Computed values

cubic CsMoF3 (Pm-3m) by GGA-PBEsol → isotropic aggregate VP 4.506 km/s, vt (polycrystal) 2.031 km/s, Debye temperature from elastic constants 272.4 K
B2 CoFe (Pm-3m) by GGA-PBEsol → B0 220 GPa [experiment: bulk modulus = 188 GPa (300 K)]
cubic LaYTi2Se6 (Fm-3m) by SevenNet-0 (machine-learned potential) → Voigt–Reuss–Hill shear modulus 19.82 GPa, polycrystalline Young's modulus (Hill) 52.25 GPa, elastic stiffness coefficient c11 106.3 GPa, elastic stiffness coefficient c12 18.56 GPa, elastic stiffness coefficient c44 10.88 GPa
tetragonal Zn3SiO5 (P4/nmm) by GGA-PBE → CBM effective mass 0.27 mₑ
trigonal CSi5 (P3m1) by GGA-PBEsol → elastic stiffness coefficient c33 266.4 GPa, elastic stiffness coefficient c44 55.30 GPa
monoclinic TiSi3O8 (C2/m), (010)-plane biaxial strain: +2.25%, cell clamped out of plane by GGA-PBE → average nearest-neighbour interatomic distance 1.806 angstrom, minimum first-shell coordination distance d_min of Ti 1.927 angstrom, longest Ti bond length in the first coordination shell 2.039 angstrom
GeS, 2D sheet, uniaxial Δa/a0 = -1.5%, with a the shortest lattice vector by HSE06@PBE → electron affinity 3.1 eV
tetragonal Si2C3 (I-4m2) by HSE06 → computed VBM–CBM gap 2.1 eV
orthorhombic ordered Zr0.5Ti4.5Ge3 (Amm2) by GGA-PBE → volume per atom 17 Å³/atom
trigonal GaAl2N3 (P3m1), 33% unlike-species pairs, P3m1 ordering by HSE06@PBE → computed VBM–CBM gap 4.5 eV [experiment: GaAl2N3 (alloy, P63mc): band gap = 4.87 eV (film, optical transmittance and reflectance)]
orthorhombic MoVSi2 (Cmmm), lattice parameters set to TiVSi2 values by LDA (VWN) → computed VBM–CBM gap 0.0 eV
tetragonal InAl2Sb3 (I-4m2) by GGA-PBEsol → B0 50 GPa